First-principles data

Compound  Symmetry  Case  Method  Result  lab value
ZrS  No. 129  -1% biaxial strain in the (001) plane  DFT-r2SCAN  calculated band gap 0.00 eV  unstrained ZrS (NaCl type, Fm-3m): band gap = 0 eV (a metal, no gap)
TiGe₂O₆  No. 162  on the lattice of ZrGe2O6  DFT-HSE06  calculated band gap 3.44 eV  -
CdCN₂  No. 166  +1.5% biaxial strain in the (11-20) plane  DFT-r2SCAN  cell length c 14.80 Å; density 4.694 g cm⁻³; mean NN distance 1.520 Å; shortest bond length from Cd to its first coordination sphere 2.384 Å; largest Cd–ligand distance in the first coordination shell 2.416 Å; out-of-plane strain ε_⊥ for the (11-20) orientation -1.679 %  unstrained CdCN2 (R-3m): a = 3.532, c = 14.555 Å (diffraction)
LaMg₂Cu₂  No. 139  -  DFT-r2SCAN  calculated band gap 0.00 eV  -